DFT results

| Formula | Symmetry | System | Theory | Remark | Result | observed |
|---|---|---|---|---|---|---|
| GeSb₂Te₄ | R3m, no. 160 | -1% biaxial strain in the (0001) plane | HSE06 | - | calculated smallest direct gap 0.501 eV | - |
| BaSr₇Sn₁₆ | Pm, no. 6 | - | r2SCAN | doubtful: it includes the strain energy of another functional's geometry | formation energy -0.53 eV/atom | - |
| Al5PAsSb3 | Imm2 | at 3 GPa | GW (G₀W₀@PBEsol) | - | calculated smallest direct gap 1.494 eV | - |
| ZrTi₂NbN₄ | R3m, no. 160 | - | PET-OMAD-S (machine-learned potential) | - | shear modulus (Hill average) 143.5 GPa; Young's modulus (Hill average) 364.3 GPa; elastic constant C11 437.6 GPa; elastic constant C12 146.7 GPa; elastic constant C13 200.0 GPa; elastic constant C33 399.5 GPa | - |
| Sn3InO | Pm-3m | -2% biaxial strain in the (001) plane | LDA | without LO-TO splitting | highest zone-center phonon frequency 104 cm-1 | - |
| Ca3In3S3I2Cl | Cm | - | LAK | - | hole mass (harmonic mean over directions) 0.625 m_e | - |
| TaN | P6̄2m, no. 189 | +1.6% biaxial strain in the (0001) plane | HISS+SOC | - | volume 11.4 Å³/atom | unstrained TaN (P-62m): volume 11.34 Å³/atom (diffraction) |
| BaGeN | R-3m | - | HSE12s | - | volume 25.5 Å³/atom | - |
| Sc₄Zn₃Ga | R3̄m, no. 166 | - | PET-MAD-S 1.6 (machine-learned potential) | - | lowest optical phonon at the zone centre (negative if imaginary) 90.44 cm⁻¹ | - |
| KLaIn₂I₆ | R3, no. 146 | - | GW (G₀W₀@r2SCAN) | - | calculated band gap 4.23 eV | - |
| Ti₂WAl₃ | Cmmm, no. 65 | - | HSE06 | without LO-TO splitting | highest zone-center phonon frequency 344 cm-1 | - |
| AgMn₂TlTe₄ | I4̄2m, no. 121 | - | SevenNet-l3i5 (machine-learned potential) | - | bulk modulus 42 GPa | - |
| CdHgZn₂S₄ | R3m, no. 160 | - | HSE06 | - | formation energy -0.71 eV/atom | - |
| CaPbS₂ | C2/m, no. 12 | - | PBEsol | - | volume 24.2 Å³/atom | - |
| ZrPtZnIn | F4̄3m, no. 216 | - | MS2 | - | density of states within about 0.2 eV of the Fermi level 0.401 states/eV per atom; mean Fermi velocity 5.715 10⁵ m/s | - |
| WMo | C2/m, no. 12 | - | PBEsol | - | density of states within about 0.2 eV of the Fermi level 0.525 states/eV per atom; Drude plasma energy (mean over directions) 7.823 eV; resistivity times mean free path, ρλ (mean over directions) 7.288 10⁻¹⁶ Ω m² | - |